First-principles data

In5NP2As2 [R3m], -2.4% biaxial strain in the (0001) plane
functional: vdW-DF3-opt1
mean atomic volume: 24 Å³/atom

HfPdGe [P-6m2]
functional: SCAN+rVV10
mean atomic volume: 16 Å³/atom

CsTlAg2Br3Cl [P1]
functional: r²SCAN
mean atomic volume: 35 Å³/atom

GeS2 [P42/nmc]
functional: rev-vdW-DF2
mean atomic volume: 22 Å³/atom
expt.: GeS2 (I-42d): volume = 22.88 Å³/atom (diffraction)

TiPt6Pd [P4/mmm]
functional: r²SCAN
mean atomic volume: 15 Å³/atom

Nb5Mo [Cmmm]
functional: OFR2
mean atomic volume: 17 Å³/atom

ordered CdS0.25Se0.75 [R3m], -1% biaxial strain in the (0001) plane
functional: PET-OMat-S (machine-learned potential)
mean atomic volume: 29 Å³/atom

LiYRhAs [F-43m]
functional: PET-MAD-S 1.6 (machine-learned potential)
mean atomic volume: 17 Å³/atom

B19 TiPd [Pmma]
functional: OFR2
mean atomic volume: 15 Å³/atom
expt.: TiPd (Pm-3m): volume = 16.08 Å³/atom (diffraction)

Ca3Cd2Cu2As4 [P-3m1], -0.75% biaxial strain in the (11-20) plane
functional: r²SCAN
mean atomic volume: 21 Å³/atom

wurtzite CdS [P63mc]
functional: PET-OMat-S (machine-learned potential)
mean atomic volume: 26 Å³/atom
expt.: volume = 25.12 Å³/atom (diffraction)

Cr3Rh [Pm-3m]
functional: DFT-LDA
mean atomic volume: 12 Å³/atom